Computed values

Formula, Space group, System, Theory, Result, experiment
orthorhombic Cr₂S₂Cl, Pnma, -, r2SCAN, E_form -1.09 eV/atom, -
orthorhombic FeMgGe, Pnma, -, "the learned potential PET-OMATPES, at its own relaxed structure and not DFT's", volume V after geometry optimisation with a machine-learned force field 16.00 Å³ per atom; MLIP formation energy (MLIP-relaxed structures) -0.092 eV/atom; ΔE_MLIP vs. competing phases (all phases MLIP-relaxed) 114 meV atom⁻¹, -
rhombohedral Mg₃LuTlS₅, R3m, -, r2SCAN+rVV10, magnetic moment per atom 0.00 Bohr magnetons per atom, -
triclinic NbS₄, P1̄, -, HSEsol, calculated VBM–CBM gap 1.37 eV, -
monoclinic RbNaCoO₅P, P2₁/m, -, r2SCAN, density 3.20 g/cm^3; energy relative to the most stable decomposition products 55 meV atom⁻¹; cohesive energy per atom 4.74 eV/atom, -
NiGeSe, P213, -, PBE, magnetic moment per atom 0.00 Bohr magnetons per atom, -
orthorhombic Gd₂Sr₅Se₄S₄, Cmmm, -, PBE, magnetic moment per atom 0.00 Bohr magnetons per atom, -
Gd2C6P, P-3m1, -, r2SCAN, magnetic moment per atom 0.00 Bohr magnetons per atom, -
Cs3Mo2F9, P63/mmc, -, r2SCAN+U, E_form -2.91 eV/atom, -
hexagonal BeVGe, P6₃/mmc, -, r2SCAN, volume per atom 12.3 Å³ per atom, -
tetragonal MnSrGe, P4/nmm, -, PBE, largest local moment 3.49 Bohr magnetons; saturation magnetization 0.00 T; absolute spin polarisation at the Fermi level 0.0 %; energy gain of the FM state over the most stable alternative spin configuration -182 meV per magnetic atom, "ordered moment 3.29 μB (for Mn, at a low temperature, by neutron diffraction)"
Ti3NbAl2, P-3m1, -, PBE, shear modulus 60.7 GPa; Young's modulus of elasticity 157 GPa, -
monoclinic Mg₈RbSe₈Br, Pm, -, r2SCANh, volume per atom 27.9 Å³ per atom, -
rhombohedral ZnPtNi₄Mn₄, R3̄m, -, r2SCAN, density 9.24 g/cm^3; energy relative to the most stable decomposition products 36 meV atom⁻¹; cohesive energy per atom 4.21 eV/atom; total density of states (TDOS) at E_F 0.44 per eV per atom, -
orthorhombic SnZnCs₂, Cmcm, -, r2SCAN, E_form -0.26 eV/atom, -
monoclinic AuAgLu₂O₄, P2/m, spin-restricted, r2SCAN+rVV10, E_form -2.48 eV/atom, -
Ca2HfO4, P21/c, -, an optimally tuned hybrid with spin-orbit coupling, calculated VBM–CBM gap 6.99 eV, -
elpasolite GdNaCs₂Br₆, -, -, r2SCAN+rVV10, volume per atom 35.7 Å³ per atom, -
tetragonal Cd₂BaP₂, I4/mmm, -, r2SCAN+rVV10, volume per atom 24.5 Å³ per atom, -
hexagonal ZnSc₃B₄, P6̄m2, -, r2SCAN, E_form -0.69 eV/atom, -
trigonal Hf₃Mg₂SrN₆, P3̄m1, -, r2SCAN, magnetic moment per atom 0.00 Bohr magnetons per atom, -
hexagonal OsHfGe, P6̄2m, -, r2SCAN, magnetic moment per atom 0.00 Bohr magnetons per atom, -
tetragonal NaK₂Sb, P4₂/mmc, -, r2SCAN+rVV10, volume per atom 32.7 Å³ per atom, -
rhombohedral Mo₂Tl₃F₉, R3m, -, r2SCAN+U, density 6.48 g/cm^3; energy relative to the most stable decomposition products 63 meV atom⁻¹, -